Simulation summary

formula  symmetry  case  functional  remark  result  experiment
Cs2SrCdCl6  Fm-3m  -  DFT (r2SCAN)  -  cell parameter a 10.91 Å; crystal density 3.471 g/cm3; mean nearest-neighbor separation 2.890 Å  -
Ti3WPt2  P4/mmm  -  hybrid DFT (HSE06)  -  electronic DOS in a window of about ±0.2 eV centered on the Fermi energy 0.572 states/eV per atom  -
L12 TaCo3  Pm-3m  -  rev-vdW-DF2  -  electronic DOS in a window of about ±0.2 eV centered on the Fermi energy 0.916 states/eV per atom; mean carrier speed at the Fermi energy 2.609 10⁵ m/s  -
Ta2WAl3  R-3m  in the Hf2WAl3 lattice  optB86b-vdW  -  electronic DOS in a window of about ±0.2 eV centered on the Fermi energy 0.687 states/eV per atom  -
ZnIn2SnAs4  I-42m  -  DFT (PBEsol)  -  average volume per atom 26.6 Å^3/atom  -
ZrIr2Pt  P4/mmm  -  PET-OMat-S (machine-learned potential)  without LO-TO splitting  highest phonon wavenumber at q = 0 (without LO–TO splitting) 196 cm-1  -
B2PSb  R3m  uniaxial [11-20] strain of +1%  SevenNet-l3i5+D3(BJ) (machine-learned potential)  -  strain energy 0.786 meV atom⁻¹; uniaxial stress (+ tensile, − compressive) 1.733 GPa  -
Rb4CsH5  R-3m  -  PET-MAD-S 1.6 (machine-learned potential)  -  elastic stiffness c44 11.79 GPa; Poisson's ratio (Voigt–Reuss–Hill average) 0.192; longitudinal acoustic velocity (polycrystalline average) 2.884 km/s; aggregate shear-wave velocity V_S 1.782 km/s; θ_D^el 193.4 K  -
Ga2Al2B3P7  Imm2  -  hybrid DFT (HSE06)  -  calculated minimum direct band gap 1.336 eV; orientationally averaged effective hole mass (harmonic average) 0.316 m0  -
PdCu4  I4/m  -  vdW-DF-C09  -  electronic DOS in a window of about ±0.2 eV centered on the Fermi energy 0.311 states/eV per atom  -
Ca4SnP  P4/mmm  -  DFT (r2SCAN)  -  formation enthalpy -0.88 eV per atom  -
HgGeS  P3m1  -  r2SCAN+rVV10  without LO-TO splitting  highest phonon wavenumber at q = 0 (without LO–TO splitting) 378 cm-1  -
C  Fd-3m  uniaxial [111] strain of +1.2%  DFT (PBEsol)  -  static dielectric constant 5.8  unstrained C (diamond, Fd-3m): static permittivity = 5.7 (CVD)
Ca3Al2O6  I4/mmm  at 6 GPa  PET-MAD-S 1.6 (machine-learned potential)  -  average volume per atom 11.0 Å^3/atom  Ca3Al2O6 (Pm-3m) at ambient pressure: volume = 13.43 Å³/atom (diffraction)
K2H2S  C2/c  -  SCAN+rVV10  -  average volume per atom 19.9 Å^3/atom  -
ZrNiGe2  P4/nmm  -  hybrid DFT (HSE06)  -  incompressibility 127 GPa  -